First-principles data

Ba4Sb2SiS11 (Cmc21) was studied in hybrid DFT (HSE06), where its calculated smallest direct gap equals 2.48 eV, its calculated Eg^SOC equals 2.45 eV and its calculated direct band gap with SOC equals 2.47 eV.

Within hybrid DFT (HSE06), europium neptunium oxide (EuNpO₄) (C2/c) is found to have a calculated smallest direct gap of 2.70 eV.

rubidium sodium cadmium chloride (RbNaCdCl₄) (P2₁/m) was studied in hybrid DFT (HSE06), where its calculated smallest direct gap equals 5.19 eV and its calculated Eg^SOC equals 5.18 eV.

rubidium iron bromide (RbFeBr₃) (C2/c) was studied in hybrid DFT (HSE06), where its calculated smallest direct gap equals 3.79 eV.

Within hybrid DFT (HSE06), cesium rubidium gold phosphide (Cs₂Rb₃AuP₂) (P6₃/mmc) is found to have a calculated smallest direct gap of 1.15 eV, a calculated Eg^SOC of 0.87 eV and a calculated direct band gap with SOC of 1.08 eV.

Within hybrid DFT (HSE06), silver cadmium ruthenium oxide (Ag₃Cd₂RuO₆) (C2/m) is found to have a calculated smallest direct gap of 1.69 eV.

Within hybrid DFT (HSE06), C₇H₁₄INaO₆ (C222₁) is found to have a calculated smallest direct gap of 6.23 eV, a calculated Eg^SOC of 6.02 eV and a calculated direct band gap with SOC of 6.04 eV.

Ba2ThTcO6 (Fm-3m) was studied in hybrid DFT (HSE06), where its calculated smallest direct gap equals 2.99 eV.

Within hybrid DFT (HSE06), potassium lanthanum vanadium oxide (KLa₅V₂O₁₃) (C2/m) is found to have a calculated smallest direct gap of 4.41 eV and a calculated Eg^SOC of 4.40 eV.

zinc beryllium selenide (Zn₃BeSe₄) (I4̄2m) was studied in hybrid DFT (HSE06), where its calculated smallest direct gap equals 2.98 eV, its calculated Eg^SOC equals 2.84 eV and its calculated direct band gap with SOC equals 2.84 eV.

Within hybrid DFT (HSE06), sodium lithium yttrium antimonide (NaLi₂YSb₂) (P3̄m1) is found to have a calculated smallest direct gap of 1.31 eV, a calculated Eg^SOC of 0.22 eV and a calculated direct band gap with SOC of 1.16 eV.

Cu2S2O7 (C2/c) was studied in hybrid DFT (HSE06), where its calculated smallest direct gap equals 3.91 eV and its calculated Eg^SOC equals 3.76 eV.

Within hybrid DFT (HSE06), PbSc2Se4 (Pnma) is found to have a calculated smallest direct gap of 2.20 eV, a calculated Eg^SOC of 1.75 eV and a calculated direct band gap with SOC of 2.05 eV.

PtGeAs (Pbca) was studied in hybrid DFT (HSE06), where its calculated smallest direct gap equals 0.37 eV, its calculated Eg^SOC equals 0.36 eV and its calculated direct band gap with SOC equals 0.36 eV.

Within hybrid DFT (HSE06), wurtzite cadmium telluride is found to have a calculated smallest direct gap of 1.61 eV, a calculated Eg^SOC of 1.31 eV and a calculated direct band gap with SOC of 1.31 eV. As measured, CdTe (P63mc) has a band gap of 1.47 eV (film, UV-Vis absorption). As measured, CdTe (wurtzite, P63mc) has a band gap of 1.53 eV (nanostructure, micro-photoluminescence).

Within DFT (r2SCAN), GdYO₂Se (P3m1) is found to have a calculated smallest direct gap of 2.67 eV.

K3NpMo2O10 (P-1) was studied in hybrid DFT (HSE06), where its calculated smallest direct gap equals 3.96 eV.

Within hybrid DFT (HSE06), LaHBrCl (R3m) is found to have a calculated smallest direct gap of 5.23 eV and a calculated Eg^SOC of 5.14 eV.

MgCd4O5 (I-4) was studied in hybrid DFT (HSE06), where its calculated smallest direct gap equals 1.63 eV and its calculated Eg^SOC equals 1.61 eV.

Within hybrid DFT (HSE06), La₆MgGe₂S₁₄ (P3) is found to have a calculated smallest direct gap of 3.03 eV and a calculated Eg^SOC of 2.81 eV.

Within hybrid DFT (HSE06), C₁₃H₁₀N₄O (P1̄) is found to have a calculated smallest direct gap of 2.99 eV and a calculated Eg^SOC of 2.98 eV.

Ag₂HgSiTe₂Se₂ (Fmm2) was studied in hybrid DFT (HSE06), where its calculated smallest direct gap equals 0.78 eV, its calculated Eg^SOC equals 0.62 eV and its calculated direct band gap with SOC equals 0.67 eV.

Within r2SCAN+U, cobalt tantalum oxide (Co₄Ta₂O₉) (P3̄c1) is found to have a calculated smallest direct gap of 2.92 eV and a calculated Eg^SOC of 2.91 eV.

barium cadmium ruthenium oxide (Ba₂CdRuO₆) (C2/m) was studied in hybrid DFT (HSE06), where its calculated smallest direct gap equals 1.20 eV.

C₆H₇NS (P1̄) was studied in r2SCAN+rVV10, where its calculated smallest direct gap equals 2.52 eV.

Within hybrid DFT (HSE06), CdH₂Cl₂ (C2/m) is found to have a calculated smallest direct gap of 5.51 eV and a calculated Eg^SOC of 5.49 eV.

Within hybrid DFT (HSE06), copper manganese tantalum oxide (CuMnTaO₆) (P4₂nm) is found to have a calculated smallest direct gap of 1.87 eV and a calculated Eg^SOC of 1.86 eV.

RbLiCoBr4 (P21/m) was studied in hybrid DFT (HSE06), where its calculated smallest direct gap equals 3.91 eV.

AgZnAsS₃ (Cc) was studied in DFT (r2SCAN), where its calculated smallest direct gap equals 2.49 eV.

high-temperature monoclinic bismuth phosphate was studied in GW (G₀W₀@r2SCAN), where its calculated smallest direct gap equals 6.49 eV, its Z factor at the valence band edge equals 0.79, its renormalisation factor Z at the conduction-band minimum equals 0.84, its calculated Eg^SOC equals 5.59 eV and its calculated direct band gap with SOC equals 5.72 eV. As measured, BiPO4 (P21/m) has an optical gap of 4.2 eV (from a Tauc plot for an indirect gap, at an unstated temperature, by diffuse reflectance, on a powder).

Within hybrid DFT (HSE06), C₁₀H₁₄Cu₂I₂N₄Se₂ (P2₁/c) is found to have a calculated smallest direct gap of 3.56 eV, a calculated Eg^SOC of 3.46 eV and a calculated direct band gap with SOC of 3.48 eV.

Within hybrid DFT (HSE06), sodium lithium molybdenum oxide (NaLiMoO₄) (Cmcm) is found to have a calculated smallest direct gap of 5.90 eV and a calculated Eg^SOC of 5.78 eV.